First-principles data

* ordered Ge₀.₁₂₅Si₀.₈₇₅ in Pm, No. 6, In incorporated on the Ge sublattice (site 2 of 2), 1/4 substitution: AM05 calculated gap between the highest occupied and lowest unoccupied levels 0.000 eV
* Ga₅AlSb₆ in P2, No. 3, neutral Ga-site vacancy (site 3 of 3), 24-site supercell: GGA-PBEsol calculated gap between the highest occupied and lowest unoccupied levels 0.000 eV
* rhombohedral Sb₂Te₃ in R3̄m, No. 166, neutral Sb-site vacancy, 35-atom simulation cell, +2% equibiaxial strain parallel to (0001): PBE+D3(BJ) calculated gap between the highest occupied and lowest unoccupied levels 0.000 eV
* NaFeF₃ in Cmcm, No. 63: HSE calculated gap between the highest occupied and lowest unoccupied levels 3.404 eV, largest on-site spin moment 3.505 Bohr magnetons [measured: NaFeF3 (Pnma): ordered moment = 4.242 μB (for Fe, powder neutron diffraction)]
* Mo₂SSeTe₂ in P3m1, No. 156, neutral Cu interstitial, 24-site supercell: DFT-LDA calculated gap between the highest occupied and lowest unoccupied levels 0.000 eV
* ordered CdSe₀.₆₂₅Te₀.₃₇₅ in Cm, No. 8, Br incorporated on the Se sublattice (site 1 of 5), 1/10 substitution: BLYP calculated gap between the highest occupied and lowest unoccupied levels 0.000 eV
* NaZnAs in P4/nmm, neutral As vacancy, 24-atom cell: r²SCAN calculated gap between the highest occupied and lowest unoccupied levels 0.000 eV, calculated largest gap near E_F 0.207 eV
* In₂ScAlO₄ in P3̄m1, No. 164: r²SCAN calculated gap between the highest occupied and lowest unoccupied levels 0.000 eV
* Ti₂Fe₄InAs in R3̄m, No. 166: GGA-PBE calculated gap between the highest occupied and lowest unoccupied levels 0.000 eV
* BiSbSeTe₂ in R3m, No. 160, As incorporated on the Se sublattice, 25% As doping: LDA (VWN) calculated gap between the highest occupied and lowest unoccupied levels 0.000 eV
* Cd₂HgS₂Se in P3m1, No. 156: RPBE calculated gap between the highest occupied and lowest unoccupied levels 0.163 eV
* Sn₂SiGeO₈ in Immm, No. 71, neutral O-site vacancy (next to 1 Ge, 1 Si and 1 Sn), 24-site supercell: PBEsol0 calculated gap between the highest occupied and lowest unoccupied levels 3.322 eV
* InGaAl₂SbAs₃ in Pm, No. 6, Si incorporated on the Sb sublattice, 1/4 substitution: GGA-PBEsol calculated gap between the highest occupied and lowest unoccupied levels 0.000 eV
* Mo4SSe7 in Pm, Cl substituting for Se (site 5 of 7), 1 in 14: GFN1-xTB (tight binding) (remark: doubtful: it relaxed to a cell whose proportions differ from the given one's by over 8%) calculated gap between the highest occupied and lowest unoccupied levels 0.000 eV
* ordered Ge₀.₈₇₅Si₀.₁₂₅ in Pmm2, No. 25, neutral Si-site vacancy, +3% biaxial strain in the (100) plane (cubic {110}), 32-atom supercell: GFN1-xTB (tight binding) calculated gap between the highest occupied and lowest unoccupied levels 0.000 eV
* Ca3Ag3PAs2 in P3, neutral As-on-Ag antisite, 27-atom cell: GGA-PBEsol calculated gap between the highest occupied and lowest unoccupied levels 0.000 eV